GaAl2Sb3 in P3m1, +1.6% biaxial strain in the (10-10) plane
functional: PET-OMAD-S+D3(BJ) (machine-learned potential)
remark: without LO-TO splitting
highest optical phonon frequency at Γ: 323 1/cm

Hf5C2N3 in R-3m, no. 166
functional: PET-MAD-S 1.6 (machine-learned potential)
remark: without LO-TO splitting
highest optical phonon frequency at Γ: 604 1/cm

MnFeNi6 in P4/mmm, no. 123
functional: MEAM (force field)
remark: without LO-TO splitting
highest optical phonon frequency at Γ: 309 1/cm

NaCl-type CsF, (001) in-plane biaxial strain of +1%
functional: r²SCAN
remark: without LO-TO splitting
highest optical phonon frequency at Γ: 134 1/cm
lab value: CsF (Fm-3m): highest zone-centre phonon = 127 cm⁻¹ (film, far-infrared transmission)